Calculated properties

| Compound | Symmetry | System | Method | Remark | Result | observed |
|---|---|---|---|---|---|---|
| ZnThN2 | #156 | - | r2SCAN | - | net spin moment 0.0 μB per atom | - |
| CaPd6Sn | P4/mmm | - | a learned potential, on slabs that it relaxed and DFT didn't | - | weighted surface energy ⟨γ⟩ from the Wulff construction (slabs optimised with an ML potential, not with DFT) 1.58 J m⁻²; percentage area of the dominant form in the equilibrium habit, from slabs optimised with a machine-learned interatomic potential and not DFT 57 %; flatness of the Wulff polyhedron based on surface slabs relaxed only with a machine-learned force field 1.02; Wulff shape elongation (MLIP-relaxed slabs, no DFT relaxation) 1; equilibrium morphology sphericity (slabs optimised by ML potential, not by DFT) 0.94 | - |
| GaIn3As3Sb at −2% strain | - | - | HSE with spin-orbit coupling, exact exchange interpolated by composition | - | valley offset ΔE from Γ to the lower of X and L 0.493 eV | - |
| Cs2Pt3CdTl4 | P6/mmm | compare: mixture | BEEF-vdW | - | BEEF-vdW formation energy -0.189 eV atom⁻¹; σ(ΔE_f) over the BEEF-vdW ensemble 0.085 eV atom⁻¹; uncertainty in the energy above the competing-phase mixture 58 meV per atom; proportion of ensemble members predicting it to be more stable than the competing-phase mixture 45 % | - |
| CaAuBi | F-43m | - | r2SCAN | - | calculated density 8.99 g/cc; decomposition energy (negative if stable) -102 meV per atom; E_coh 3.41 eV atom⁻¹; electronic DOS g(E_F) 0.09 per eV per atom | - |
| Ru(0001) with an overlayer of rhodium, held at −0.5% strain and 245 °C | - | - | Our DFT code (PBE) | - | d-band centroid -2.13 eV; energy change of the most favourable swap with the second atomic layer 0.34 eV; energy change upon adsorption of CO -1.63 eV; vibrational frequency of the C–O stretch of CO on the atop site 2027 1/cm; CO surface coverage 0.67 ML | - |
| Gd2Pt8P | #38 | - | r2SCAN | the magnetic order is undecided | largest atomic magnetic moment 7.02 μ_B; magnetization 0.83 T; magnitude of the spin polarisation P at the Fermi energy 4 %; energy by which FM order is favored over the best competing order 1 meV per magnetic atom | - |
| Re2RuOs2 | P63/mmc | - | r2SCAN | - | calculated density 20.01 g/cc; decomposition energy (negative if stable) 20 meV per atom; E_coh 7.60 eV atom⁻¹; electronic DOS g(E_F) 0.63 per eV per atom | - |
| Ni9Zn2B8 | #12 | - | r2SCAN | - | net spin moment 0.0 μB per atom | - |
| Ni (nickel) | - | without spin polarization | r2SCAN | - | calculated density 9.38 g/cc; E_coh 4.53 eV atom⁻¹; electronic DOS g(E_F) 3.422 per eV per atom | Ni (Fm-3m): cohesive energy = 430.1 kJ/mol (enthalpy of atomisation); Ni (fcc, Fm-3m): density = 8.9 g/cm³ (298 K) |
| FeCo2Sn3 | #65 | - | r2SCAN | - | net spin moment 0.0 μB per atom | - |
| ThTe (thorium monotelluride) | #221 | - | r2SCAN | - | V/N 29 Å^3/atom | volume = 28.02 Å³/atom (diffraction) |
| AgRe3Se5 | #2 | - | r2SCAN+rVV10 | - | net spin moment 0.0 μB per atom | - |
| La3Tl5 | #63 | - | r2SCAN | - | V/N 30 Å^3/atom | - |
| SrHI (strontium hydride iodide) | #129 | - | r2SCAN | - | V/N 27 Å^3/atom | volume = 26.91 Å³/atom (diffraction) |
| La3Sn | #221 | (110) surface plane | PBE | - | γ_surf 0.9 J m⁻² | - |
| CaZr(BO3)2 (calcium zirconium borate) | #148 | - | r2SCAN | - | formation energy per atom -3.2 eV atom⁻¹ | - |
| anhydrite (anhydrous calcium sulfate) | - | - | r2SCAN | - | net spin moment 0.0 μB per atom | - |
| TbCo2As2 | #139 | - | r2SCAN | - | calculated density 9.03 g/cc; decomposition energy (negative if stable) 87 meV per atom; electronic DOS g(E_F) 0.33 per eV per atom | - |
| PaIr | #63 | - | r2SCAN | - | V/N 22 Å^3/atom | - |
| TiGe3O8 | #115 | (001) surface plane, against: Si | HSE06, with the vacuum from r2SCAN+rVV10 | - | ionization energy (HSE06) 9.51 eV; E_vac − E_C (HSE06) 4.81 eV | - |
| BaErCu3Zn | #156 | - | r2SCAN | 4f moments left out | net spin moment 0.0 μB per atom | - |
| Pt3Pd/Ru(0001), 60 °C, 2000 Pa | - | - | VASP (RPBE) | - | energy change of the most favourable swap with the second atomic layer 0.81 eV; activation barrier for the O + H reaction 1.00 eV; OH + H activation energy (E_a) 0.65 eV; log₁₀ of the cleaning time t_clean in s 2.18 | - |
| CuBe (B2) (Be richness: 0.8) | - | - | Quantum ESPRESSO (PBE, unrelaxed) | - | area fraction of the dominant facets 49.6 %; mean electron work function 4.65 eV; work-function variation 274 meV | - |